β-SiC, +2% uniaxial strain parallel to [001]; DFT (PBE); average volume per atom 11 Å³/atom [expt.: unstrained SiC (F-43m): volume 10.35 Å³/atom (diffraction)]
GaAs, under biaxial strain of +3% in the (001) plane; PET-MAD-S 1.6+D3(BJ) (machine-learned potential); average volume per atom 23 Å³/atom [expt.: unstrained GaAs (F-43m): volume 22.59 Å³/atom (diffraction)]
theta-TaN; DFT (r2SCAN); average volume per atom 11 Å³/atom [expt.: volume 10.78 Å³/atom (diffraction)]
rhombohedral LaAlO$_{3}$; PET-OMAD-S (machine-learned potential); average volume per atom 11 Å³/atom [expt.: volume 10.85 Å³/atom (diffraction)]
AlB2-type VB$_{2}$; DFT (r2SCAN); average volume per atom 8 Å³/atom [expt.: volume 7.93 Å³/atom (295 K, diffraction)]
NiAg$_{2}$Al in F$\bar{4}$3m; DFT (PBEsol); average volume per atom 14 Å³/atom
rock-salt KF, at p = 3 GPa; PET-OMAD-S (machine-learned potential); average volume per atom 17 Å³/atom [expt.: KF (Fm-3m) at ambient pressure: volume 19.11 Å³/atom (diffraction)]
β-Mg$_{2}$Si; PET-OMAD-S (machine-learned potential); average volume per atom 21 Å³/atom [expt.: volume 21.22 Å³/atom (diffraction)]
zinc-blende BeS, at p = 6 GPa; PET-OMAD-S (machine-learned potential); average volume per atom 13 Å³/atom
zircon-type LuPO$_{4}$; DFT (PBE); average volume per atom 12 Å³/atom [expt.: volume 11.40 Å³/atom (diffraction)]
KRh$_{2}$P$_{2}$ in I4/mmm; r²SCAN+rVV10; average volume per atom 20 Å³/atom [expt.: volume 19.59 Å³/atom (diffraction)]
B2 CoAl in Pm-3m, +1.5% uniaxial strain along [110]; BLYP; average volume per atom 12 Å³/atom
YB$_{2}$C$_{2}$ in P4/mbm; DFT (LDA); average volume per atom 10 Å³/atom
Li$_{3}$As in P6$_{3}$/mmc, +2% uniaxial strain parallel to [0001]; RPBE; average volume per atom 17 Å³/atom [expt.: unstrained Li3As (P63/mmc): volume 16.27 Å³/atom (diffraction)]
MgO, -0.8% uniaxial strain parallel to [001]; rev-vdW-DF2; average volume per atom 9 Å³/atom [expt.: unstrained MgO (Fm-3m): volume 9.35 Å³/atom (300 K, diffraction)]
CrB-type NbB in Cmcm, +1% uniaxial strain along [010]; DFT (r2SCAN); average volume per atom 11 Å³/atom [expt.: unstrained NbB (Cmcm): volume 11.39 Å³/atom (diffraction)]